When ZrMo2O7 (P21/c) is calculated with r2SCAN+rVV10, the density is 5.61 g/cm³, the energy above competing phases is 35 meV/atom, the cohesive energy is 6.39 eV/atom and the states at Fermi level is 0.20 per eV per atom. We ran HSE06 on Al2SiO5 (Cmcm) and found that its volume is 9.2 Å³/atom. In experiments on Al2SiO5 (P-1), the volume is 9.17 Å³/atom (298 K, diffraction). We ran r2SCAN on ordered Ta$_{0.25}$Nb$_{0.75}$N (P$\bar{6}$) and found that its bulk modulus is 308 GPa. We ran r2SCAN on KAl2SbO6 (Pna21) and found that its formation energy is -2.52 eV/atom.